| compound | space group | system | method | atomic volume [Å^3/atom] | measured |
|---|---|---|---|---|---|
| Ag2PbSTe2 | Cmc21 | - | DFT (r2SCAN) | 31.4 | - |
| SrCaCl4 | Cmmm | - | DFT-PBEsol | 30.1 | - |
| Mo3AlNi2 | P3m1 | - | DFT-PBEsol | 13.7 | - |
| Zn2SnSiAs4 | I-42m | +0.8% biaxial strain in the (001) plane | DFT (r2SCAN) | 23.4 | - |
| BaSrCa2Sn2 | Pmn21 | - | SevenNet-l3i5+D3(BJ) (machine-learned potential) | 35.5 | - |
| half-Heusler MgAuSn | - | - | DFT (r2SCAN) | 22.3 | volume 21.95 Å³/atom (diffraction) |
| LaPd$_2$In | R$\bar{3}$m | - | DFT-PBEsol | 21.5 | LaPd2In (P63/mmc): volume 21.84 Å³/atom (293 K, diffraction) |
| CuZn$_2$AlS$_4$ | I$\bar{4}$ | - | B3PW91 | 19.4 | - |
| Pd$_3$Si$_2$ | R$\bar{3}$m | -2.4% biaxial strain in the (0001) plane | DFT (r2SCAN) | 13.9 | - |
| CuGePTe | R3m | - | SevenNet-0 (machine-learned potential) | 23.6 | - |
| Y$_6$In$_2$GaP$_3$ | C2/m | +1% biaxial strain in the (010) plane | DFT (r2SCAN) | 26.0 | - |
| Pb$_2$Sn$_4$Te$_3$Se$_3$ | C2/m | - | PET-OMAD-S (machine-learned potential) | 29.4 | - |
| CuSb | Fm$\bar{3}$m | - | DFT (r2SCAN) | 19.5 | - |
| Ta$_6$W$_4$CuRh | I4/mmm | - | HISS | 16.4 | - |
| SrIn2PbCl6 | R3 | - | hybrid DFT (HSE06) | 34.7 | - |
| Sr3AsIBr2 | P4/mmm | - | hybrid DFT (HSE06) | 36.9 | - |
| MoN | P6$_3$/mmc | +1.2% biaxial strain in the (10-10) plane | hybrid DFT (HSE06) | 9.9 | unstrained MoN (P63mc): volume 10.01 Å³/atom (diffraction) |
| RhSn$_2$ | I4/mcm | +3% biaxial strain in the (110) plane | DFT (LDA) | 19.7 | unstrained RhSn2 (I4/mcm): volume 19.37 Å³/atom (diffraction) |
| ordered Ga$_{0.875}$Al$_{0.125}$N | P3m1 | - | GFN1-xTB (tight binding) | 12.9 | - |
| CaLuLiS3 | C2/m | - | r2SCAN+rVV10 | 20.2 | - |
| TiPd$_2$Sb | P4/mmm | - | PET-OMAD-S (machine-learned potential) | 16.3 | - |
| Ge$_6$SiC | R3m | -1% uniaxial strain along [0001] | DFT-PBEsol | 19.5 | - |
| MgCd$_4$S$_2$Se$_3$ | R3m | -1.5% uniaxial strain along [0001] | r2SCAN+rVV10 | 26.4 | - |
| Zr2InN | R-3m | - | DFT (r2SCAN) | 17.5 | - |